| crystal | symmetry | case | method | remark | result | experiment |
|---|---|---|---|---|---|---|
| cubic Heusler LuPt2In | - | compare: structure | DFT (PBEsol) | - | volume in PBEsol 18.23 Å³ per atom; formation energy in PBEsol -0.913 eV per atom | - |
| Nb3Ni2Si | Fd-3m | compare: mixture | DFT (PBEsol) | - | volume in PBEsol 14.19 Å³ per atom; formation energy in PBEsol -0.445 eV per atom | - |
| Li2BeO2 | Iba2, orthorhombic | compare: structure | DFT (PBEsol) | - | volume in PBEsol 7.68 Å³ per atom; formation energy in PBEsol -2.225 eV per atom | - |
| ordered Cs0.5Rb0.5Au | C2/c, monoclinic | compare: mixture | DFT (PBEsol) | - | volume in PBEsol 36.36 Å³ per atom; formation energy in PBEsol -0.171 eV per atom | - |
| TbRhBi | P63mc, hexagonal | compare: structure | DFT (PBEsol) | 4f levels left out | volume in PBEsol 22.25 Å³ per atom; formation energy in PBEsol -0.723 eV per atom | - |
| Ni2AlSi | P63/mmc, hexagonal | compare: mixture | DFT (PBEsol) | - | volume in PBEsol 11.96 Å³ per atom; formation energy in PBEsol -0.645 eV per atom | - |
| U2MoB6 | Pbam, orthorhombic | compare: elements | DFT (PBEsol) | - | volume in PBEsol 10.52 Å³ per atom; formation energy in PBEsol -0.570 eV per atom; largest moment on an atom in PBEsol 0.00 μB | - |
| Cs2Mn3Te4 | Ibam, orthorhombic | compare: mixture | DFT (PBEsol) | - | volume in PBEsol 32.26 Å³ per atom; formation energy in PBEsol -0.484 eV per atom; largest moment on an atom in PBEsol 3.91 μB | volume = 35.18 Å³/atom (108 K, diffraction) |
| c-zirconium(IV) nitride | I-43d, cubic | compare: structure | DFT (PBEsol) | - | volume in PBEsol 10.76 Å³ per atom; formation energy in PBEsol -1.684 eV per atom | volume = 10.94 Å³/atom (diffraction) |
| Al4SiC4 | P63mc, hexagonal | compare: mixture | DFT (PBEsol) | - | volume in PBEsol 11.21 Å³ per atom; formation energy in PBEsol -0.084 eV per atom | volume = 11.20 Å³/atom (298 K, diffraction) |
| NaBaFe2O6 | P4/mmm, tetragonal | compare: mixture | DFT (PBEsol) | - | volume in PBEsol 10.89 Å³ per atom; formation energy in PBEsol -1.606 eV per atom; largest moment on an atom in PBEsol 2.40 μB | - |
| Sr2RuN2 | I4/mmm, tetragonal | compare: mixture | DFT (PBEsol) | - | volume in PBEsol 18.59 Å³ per atom; formation energy in PBEsol -0.505 eV per atom | - |